{"compound": "Cu2MnSbS4", "space_group": "I-42m", "method": "DFT-PBEsol", "S-wave velocity of the polycrystalline material [km/s]": 1.266, "θD^el [K]": 158.7}
{"compound": "Hf2ZrGa3", "space_group": "Cmmm", "method": "DFT-HSE06", "formation energy [eV atom⁻¹]": -0.49}
{"compound": "ScLaRu2Sn2", "space_group": "P4mm", "method": "MACE-MPA-0 (machine-learned potential)", "formation energy [eV atom⁻¹]": -0.49}
{"compound": "Ni5Ag3", "space_group": "Cmmm", "method": "DFT-PBEsol", "density of states within about 0.2 eV of the Fermi energy [states/eV per atom]": 1.338, "spin polarization near EF [%]": -67.16, "G_VRH [GPa]": 63.07, "Young's modulus E in the Hill approximation [GPa]": 168.9, "maximum site-projected spin moment [μ_B]": 0.508, "Hill-averaged Poisson ratio": 0.339}
{"compound": "Co2Ga3", "space_group": "P-3m1", "method": "SevenNet-l3i5 (machine-learned potential)", "single-crystal elastic constant C44 [GPa]": 49.13, "Hill-averaged Poisson ratio": 0.329, "vL (polycrystal) [km/s]": 5.234, "S-wave velocity of the polycrystalline material [km/s]": 2.643, "θD^el [K]": 366.7}
{"compound": "Ca3Sc2O6", "space_group": "I4/mmm", "method": "r2SCAN+D3(BJ)", "remark": "without LO-TO splitting", "highest phonon wavenumber at q = 0 (without LO–TO splitting) [cm-1]": 728}
{"compound": "Na2CaGeCl6", "space_group": "R3", "system": "at 2 GPa", "method": "DFT-HSE06", "theoretical Eg [eV]": 5.06}
{"compound": "TaMo7", "space_group": "I4/mmm", "method": "PET-OMat-S (machine-learned potential)", "G_VRH [GPa]": 104.6, "Young's modulus E in the Hill approximation [GPa]": 274.3, "single-crystal elastic constant C11 [GPa]": 375.1, "single-crystal elastic constant C12 [GPa]": 199.0, "single-crystal elastic constant C13 [GPa]": 152.5, "single-crystal elastic constant C33 [GPa]": 419.6}
{"compound": "InAu2AsS4", "space_group": "P1", "system": "at 4 GPa", "method": "DFT-HSE06", "theoretical smallest valence-to-conduction band gap at the same k-point [eV]": 1.420}
{"compound": "Cd4Pb2Se5Te", "space_group": "P3m1", "system": "0.5 GPa", "method": "GW (G₀W₀@r2SCAN)", "theoretical Eg [eV]": 1.13}
{"compound": "LiO", "space_group": "P4_2/mnm", "system": "+1.6% [100] uniaxial strain", "measured": "unstrained LiO (P63/mmc): highest zone-centre phonon 790 cm⁻¹ (powder, Raman)", "method": "DFT-r2SCAN", "remark": "without LO-TO splitting", "highest phonon wavenumber at q = 0 (without LO–TO splitting) [cm-1]": 875}
{"compound": "SiGe", "space_group": "P-3m1", "system": "biaxially strained by +1.5% in the (0001) plane", "method": "WC", "average volume per atom [A^3/atom]": 21.9}
{"compound": "K3CuC4N4", "space_group": "R3c", "measured": "highest zone-centre phonon 2094 cm⁻¹ (polarized infrared spectroscopy)", "method": "DFT-r2SCAN", "remark": "without LO-TO splitting", "highest phonon wavenumber at q = 0 (without LO–TO splitting) [cm-1]": 2145}
{"compound": "VTaP2", "space_group": "P-3m1", "system": "fixed VWP2 cell", "method": "DFT-PBEsol", "remark": "doubtful", "mean magnitude of the group velocity on the Fermi surface [10⁵ m/s]": 2.742, "ħω_p,c [eV]": 3.324}
{"compound": "Sc2GaSi2", "space_group": "P4/mbm", "method": "HISS", "remark": "without LO-TO splitting", "highest phonon wavenumber at q = 0 (without LO–TO splitting) [cm-1]": 470}
{"compound": "Al3PAsSb", "space_group": "P3m1", "method": "mTASK", "directionally averaged hole effective mass (harmonic mean) [m_0]": 0.284}
{"compound": "La3AlO", "space_group": "P4/mmm", "method": "LAK", "density of states within about 0.2 eV of the Fermi energy [states/eV per atom]": 0.908}
{"compound": "Mg3ZnSe4", "space_group": "R-3m", "method": "WC", "remark": "without LO-TO splitting", "highest phonon wavenumber at q = 0 (without LO–TO splitting) [cm-1]": 334}
{"compound": "CuPb2As3", "space_group": "Cc", "system": "+3% biaxial strain in the (010) plane, other dimensions held", "method": "DFT-r2SCAN", "density of states within about 0.4 eV of the Fermi energy [states/eV per atom]": 0.262, "energy difference ΔE with respect to the unstrained lattice [meV atom⁻¹]": 18.28, "mean in-plane normal stress in the tension-positive convention [GPa]": 3.277}
{"compound": "BaMgAl3", "space_group": "I-4m2", "method": "DFT-r2SCAN", "average volume per atom [A^3/atom]": 25.2}
{"compound": "K2MnH5", "space_group": "P4/mmm", "method": "PET-OMat-S (machine-learned potential)", "remark": "not the ground state", "G_VRH [GPa]": 17.32, "Young's modulus E in the Hill approximation [GPa]": 39.48, "highest Γ-point phonon frequency of the simulation cell [cm-1]": 1518, "Hill-averaged Poisson ratio": 0.140, "vL (polycrystal) [km/s]": 4.787, "S-wave velocity of the polycrystalline material [km/s]": 3.099}
{"compound": "Y3PdCu2", "space_group": "P4/mmm", "method": "DFT-PBEsol", "density of states within about 0.2 eV of the Fermi energy [states/eV per atom]": 0.744, "G_VRH [GPa]": 35.57, "Young's modulus E in the Hill approximation [GPa]": 93.55, "single-crystal elastic constant C11 [GPa]": 126.7, "single-crystal elastic constant C12 [GPa]": 66.71, "single-crystal elastic constant C13 [GPa]": 61.22}
{"compound": "TaMoRu3Ag3", "space_group": "P-6m2", "method": "DFT-PBEsol", "density of states within about 0.2 eV of the Fermi energy [states/eV per atom]": 0.815, "G_VRH [GPa]": 86.98, "Young's modulus E in the Hill approximation [GPa]": 232.6, "single-crystal elastic constant C11 [GPa]": 357.3, "single-crystal elastic constant C12 [GPa]": 191.6, "single-crystal elastic constant C13 [GPa]": 161.7}
{"compound": "MgAlGaO4", "space_group": "Imma", "method": "DFT-PBEsol", "average volume per atom [A^3/atom]": 10.0}